First-principles data

compound & space group & system & method & V/N [Å3/atom] & expt. \\
\hline
tetragonal TaBaNO$_2$ & No. 99 & - & SevenNet-0+D3(BJ) (machine-learned potential) & 14 & - \\
AuIn2 & Fm-3m & +1% biaxial strain in the (110) plane & MACE-MPA-0 (machine-learned potential) & 25 & unstrained AuIn2 (Fm-3m): volume = 22.91 Å³/atom (diffraction) \\
monoclinic IrSc$_5$ & No. 12 & - & DFT-HSE06 & 22 & - \\
tetragonal PtCoSi$_4$ & No. 123 & - & DFT-PBEsol & 14 & - \\
orthorhombic Al$_3$InN$_4$ & No. 38 & -0.8% [100] uniaxial strain & DFT-PBEsol & 12 & - \\
hexagonal MoNbZrN$_3$ & No. 182 & - & MS-B86bl & 11 & - \\
CsCl-type ZrRu & - & - & DFT-PBEsol & 17 & volume = 17.16 Å³/atom (diffraction) \\
triclinic Zr$_3$HfSb$_2$ & No. 1 & - & DFT-r2SCAN & 22 & - \\